When LuBSe<sub>3</sub> (space group R-3c, #167) is calculated with PET-OMAD-S (machine-learned potential), the average volume per atom is 23.7 Å³ per atom.

We ran PBE on Hf<sub>2</sub>Ge (hafnium germanide) (space group I4/mcm, #140) (-1.2% biaxial strain parallel to (001)) and found that its average volume per atom is 19.3 Å³ per atom.

We ran PET-OMat-S (machine-learned potential) on Na<sub>2</sub>ClF (space group P4/mmm, #123) and found that its average volume per atom is 18.8 Å³ per atom.

We ran LDA on CaO (calcium oxide) (pressurized to 4 GPa) and found that its average volume per atom is 12.7 Å³ per atom. As measured, CaO (Fm-3m) at ambient pressure has a volume of 13.92 Å³/atom (300 K, diffraction).